stannite Cu2ZnGeSe4: theory against experiment

Debye temperature: lab: 260 K (polycrystal, from elastic constants, from ultrasonic pulse-echo speeds of sound) | calculated: PET-OMAD-S (machine-learned potential) 260.1 K; PBE+D3 244.8 K; PBEsol 270 K; r2SCAN 277.9 K
Lattice constant a: lab: 5.62 Å (stannite); 5.61 Å (diffraction); 5.611 Å (295 K, X-ray powder diffraction) | calculated: PBE0 5.589 Å; HSE06 5.601 Å; r²SCAN-L 5.605 Å; rev-vdW-DF2 5.619 Å; r²SCAN+rVV10 5.551 Å; revPBE 5.707 Å; revPBE+D3 5.54 Å; r²SCANh 5.573 Å; PBE 5.66 Å; PBEsol 5.562 Å; r2SCAN 5.579 Å; BLYP 5.78 Å; r²SCAN0 5.558 Å; optB86b-vdW 5.611 Å
Volume: lab: 21.73 Å³/atom (diffraction) | calculated: CAM-B3LYP 22.3 Å³/atom; PET-OMAD-S (machine-learned potential) 21.38 Å³/atom; PBE 22.64 Å³/atom; BLYP 24.15 Å³/atom; PBEsol 21.46 Å³/atom; HSE06 22.11 Å³/atom; PBE+D3(BJ) 21.93 Å³/atom; GAM 24.01 Å³/atom; vdW-DF-cx 21.74 Å³/atom; CHGNet 0.3.0+D3(BJ) (machine-learned potential) 21.43 Å³/atom; SCAN 21.62 Å³/atom; LDA 20.75 Å³/atom; optB88-vdW 22.58 Å³/atom; PBE0 22.05 Å³/atom
Lattice constant c: lab: 11.047 Å (stannite, 300 K) | calculated: revTPSS 11.18 Å; PBE0 11.29 Å; PBE 11.3 Å; rVV10 11.4 Å; HSE06 11.28 Å; LDA 10.96 Å; r²SCAN0 11.23 Å; vdW-DF3-opt2 11.23 Å; r²SCANh 11.19 Å; r2SCAN 11.19 Å; r²SCAN+D4 11.15 Å; PBEsol 11.1 Å; BLYP 11.57 Å; vdW-DF-cx 11.17 Å
Density: lab: 5.48 g/cm³ (stannite, pycnometry); 5.54 g/cm³ (tetragonal stannite, calculated from X-ray cell); 5.5 g/cm³ (tetragonal stannite, observed); 5.52 g/cm³ (stannite, X-ray) | calculated: PBE 5.325 g/cm³; HSE06 5.45 g/cm³; HSEsol 5.66 g/cm³; PBEsol 5.62 g/cm³; r²SCAN+rVV10 5.62 g/cm³; r2SCAN 5.54 g/cm³